Compound, Space group, Case, Theory, Remark, Result, lab value
RhBi, "P63/mmc, No. 194", using the PtBi cell parameters, PBE, -, "density of states within about 0.2 eV of the Fermi level 0.897 states/eV per atom; mean Fermi velocity 5.217 10⁵ m/s; Drude plasma energy (mean over directions) 5.618 eV; Drude plasma energy (in the basal plane) 5.817 eV; Drude plasma energy (along c) 5.197 eV; resistivity times mean free path, ρλ (mean over directions) 9.172 10⁻¹⁶ Ω m²", -
YLuAl2O6, "I-42m, No. 121", -, r2SCAN, -, electron effective mass 0.72 m_e, -
Ba2LaSbO6, Fm-3m, -, PBE, -, formation energy -2.58 eV/atom, -
GePb3C6, Cm, -, PBE, -, mean distance from the Pb site to its first shell of neighbours 2.601 Å, -
Mo, Im-3m, -, LAK, -, volume 16.3 Å³/atom, volume = 15.59 Å³/atom (diffraction)
ZrMoTe4, "P-6m2, No. 187", -, rev-vdW-DF2, -, formation energy -0.47 eV/atom, -
BiPd, P63/mmc, -, MACE-MPA-0 (machine-learned potential), -, volume 23.2 Å³/atom, volume = 22.04 Å³/atom (diffraction)
Sr2ZrTiO6, "I4/m, No. 87", -, PBEsol, without LO-TO splitting, highest zone-center phonon 807 cm-1, -
AlAs, -, -, WC, -, volume 23.3 Å³/atom, volume = 22.67 Å³/atom (diffraction)
ZnO, -, "uniaxial ε_[0001] = +3%, ε⊥ = 0", PET-OMAD-S (machine-learned potential), -, "energy relative to the unstrained cell 6.986 meV/atom; uniaxial stress, positive in tension 6.281 GPa", -
Mo2S3Se, "P3m1, No. 156", uniaxial strain ∥ [0001]: -3%, GW (G0W0 from PBE), doubtful, calculated band gap 0.86 eV, "Mo2S3Se (alloy, P63/mmc): optical gap = 1.79 eV (1 layer, photoluminescence)"
Hf4TiN5, "I4/mmm, No. 139", biaxially strained by +1% in the (001) plane, PBEsol, -, volume 11.2 Å³/atom, -
MnSe, "R-3m, No. 166", biaxially strained by -2% in the (11-20) plane, PBEsol, -, lattice constant c 8.958 Å; density 6.138 g/cm³; mean distance to the nearest neighbour 2.595 Å; shortest distance from Mn to its first shell of neighbours 2.595 Å; longest distance from Mn to its first shell of neighbours 2.643 Å; strain normal to the (11-20) plane 1.639 %, unstrained MnSe (Fm-3m): density = 5.45 g/cm³
Na3Li3CdBr8, "C2/m, No. 12", biaxially strained by +1.5% in the (100) plane, PW91, -, electron effective mass 0.40 m_e, -
W4S3Se5, Cm, Cm order with 55% unlike pairs, r2SCAN+D3(BJ), -, density 8.654 g/cm³; mean distance to the nearest neighbour 2.455 Å; lattice constant a 26.32 Å; lattice constant b 3.250 Å; lattice constant c 5.620 Å; β of the conventional cell 101.7 °, -
tetrataenite (FeNi), -, uniaxial strain ∥ [110]: -1%, EAM (force field), -, "energy relative to the unstrained cell 0.706 meV/atom; uniaxial stress, positive in tension -2.176 GPa", -
SrMg2Sb2, P-3m1, -, WC, -, calculated smallest direct gap 1.510 eV, -
AgSe3, "Im-3m, No. 229", -, PET-OMat-S (machine-learned potential), -, lowest optical phonon at the zone centre (negative if imaginary) 73.31 cm⁻¹, -
SnSi9, "R3m, No. 160", -, PBE, -, shear modulus (Hill average) 49.71 GPa; Young's modulus (Hill average) 123.3 GPa; elastic constant C11 147.1 GPa; elastic constant C12 49.43 GPa; elastic constant C13 37.45 GPa; elastic constant C33 169.8 GPa, -
MnFe3Ni12, P4/mmm, +0.8% biaxial strain in the (001) plane, MEAM (force field), -, volume 11.3 Å³/atom, -
SnGe, "F-43m, No. 216", biaxially strained by -1.5% in the (110) plane, PBE, -, "density of states within about 0.2 eV of the Fermi level 0.057 states/eV per atom; energy relative to the unstrained cell 3.919 meV/atom; mean in-plane stress, positive in tension -1.460 GPa", -
RhCu2Al6, "C2/m, No. 12", at a pressure of 5 GPa, r2SCAN, -, lattice constant a 8.001 Å; lattice constant b 5.813 Å; lattice constant c 6.464 Å; density 4.645 g/cm³; mean distance to the nearest neighbour 2.455 Å; shortest distance from Rh to its first shell of neighbours 2.473 Å, -
GeSSe, -, sheet, r2SCAN, doubtful, electron affinity 5.93 eV, -
Na3VO4, "I-42m, No. 121", biaxially strained by +1.6% in the (001) plane, r2SCAN0, -, calculated smallest direct gap 6.704 eV, -